Q: What does PET-MAD-S 1.6 (machine-learned potential) give for a 2D slab of TiHfSe2Te2 (isotropic in-plane strain of +2%)?
A: The energy relative to the unstrained cell is 6.893 meV/atom and the mean in-plane stress, positive in tension is 1.274 N/m.

Q: What does GW (G₀W₀@PBEsol) give for tetragonal AlGa2PAs2 (I-4m2) ((001)-plane biaxial strain: +1%)?
A: The computed band gap is 1.70 eV.

Task: estimate the DFT (PBEsol) result for 8H-zinc sulfide ((0001)-plane biaxial strain: +1%).
Answer: volume 19.5 Å³/atom
In experiments on unstrained ZnS (8-layer polytype, P63mc), the volume is 19.71 Å³/atom (diffraction).

Q: What does AM05 give for RbO4I (F-43m) (at 6 GPa)?
A: The volume is 19.4 Å³/atom.
Measurements on RbO4I (I41/a) at ambient pressure find a volume of 19.04 Å³/atom (diffraction).

Task: estimate the r2SCAN+rVV10 result for a 2D slab of ordered PbTe0.75Se0.25 (remark: doubtful).
Answer: ionization energy 4.79 eV

Q: What does DFT (PBEsol) give for cubic ordered Cd0.75Zn0.25S (P-43m) ([001]–[110] shear strain: +4.5%) (remark: doubtful)?
A: The mean electronic relative permittivity is 6.392.

Q: What does MACE-MPA-0 (machine-learned potential) give for cubic TaMgO3 (Pm-3m)?
A: The formation energy is -2.39 eV/atom.

Task: estimate the DFT (PBE) result for rhombohedral ordered ZnSe0.25Te0.75 (R3m).
Answer: volume 28.0 Å³/atom

Task: estimate the PW91 result for orthorhombic ordered Hf0.5Ti0.5O2 (Cmmm).
Answer: computed band gap 2.08 eV
In experiments on Hf0.5Ti0.5O2 (orthorhombic, Pbcn), the optical gap is 3.42 eV (film, annealed, indirect allowed transition, XPS Hf:Ti 0.38:0.62, optical absorption).

Q: What does DFT (PBEsol) give for trigonal Zn3Cd3S5Se (P3m1) (+1% [11-20] uniaxial strain)?
A: The mean electron effective mass is 0.12 m_e.

Q: What does DFT (PBE) give for tetragonal Zr2SnCaSe6 (P4/mmm)?
A: The lowest optical phonon at the zone centre (negative if imaginary) is -114.5 cm⁻¹.

Task: estimate the DFT (PBE) result for SrCo2O3 (Cmmm) (-0.8% biaxial strain in the (010) plane).
Answer: volume 13.3 Å³/atom

Task: estimate the DFT-LDA result for LiSbSe2 (Pmmm).
Answer: computed band gap 0.00 eV

Q: What does GFN1-xTB (tight binding) give for β-silicon nitride (P63/m) ((0001)-plane biaxial strain: -1%)?
A: The volume is 11.2 Å³/atom.
In experiments on unstrained Si3N4 (P63/m), the volume is 10.39 Å³/atom (150 K, diffraction).

Task: estimate the MACE-MPA-0 (machine-learned potential) result for monoclinic SnSi3CGe3 (Cm) (-2.25% (001) biaxial strain, out-of-plane dimension fixed).
Answer: energy relative to the unstrained cell 9.512 meV/atom and mean in-plane stress, positive in tension -3.841 GPa

Task: estimate the DFT (PBE) result for w-boron nitride (P63mc).
Answer: computed smallest direct gap 8.303 eV
In the lab, BN (hexagonal (layered), P63/mmc) shows a smallest direct gap of 6.42 eV (film, 300 K, photocurrent excitation spectroscopy).

Q: What does DFT-LDA give for Ga4TeSeS2 (P3m1)?
A: The bulk modulus is 33 GPa.

Task: estimate the DFT-LDA result for delta3-molybdenum mononitride ((0001)-plane biaxial strain: -2%) (remark: doubtful: the average over energy may be far from the value at the Fermi level itself, and can even change the other way).
Answer: density of states within about 0.4 eV of the Fermi level 0.427 states/eV per atom

Q: What does RPBE give for zinc-blende aluminum phosphide (+2.25% (001) biaxial strain, out-of-plane dimension fixed)?
A: The computed smallest direct gap is 2.644 eV.
Experimentally, unstrained AlP (zincblende, F-43m) has a smallest direct gap of 3.62 eV (298 K).

Task: estimate the DFT-LDA result for trigonal ordered In0.5Ga0.5P (P3m1).
Answer: shear modulus (Hill average) 41.61 GPa, Young's modulus (Hill average) 105.9 GPa, elastic constant C11 134.6 GPa, elastic constant C12 51.40 GPa and elastic constant C13 39.48 GPa

Task: estimate the DFT (PBE) result for orthorhombic silicon carbide (Imm2).
Answer: volume 10.7 Å³/atom
Experimentally, SiC (R3m) has a volume of 10.33 Å³/atom (diffraction).

Q: What does DFT (PBEsol) give for a 2D slab of Tl4O3 (isotropic in-plane strain of +1%)?
A: The mean distance to the nearest neighbour is 2.349 Å, the height between the outermost atoms is 7.435 Å, the shortest distance from O to its first shell of neighbours is 2.220 Å and the longest distance from O to its first shell of neighbours is 2.820 Å.

Task: estimate the DFT (PBEsol) result for monoclinic TaBiBa2O6.
Answer: volume 15.7 Å³/atom

Task: estimate the PET-OMat-S (machine-learned potential) result for orthorhombic PtFe7 (Cmmm).
Answer: volume 12.3 Å³/atom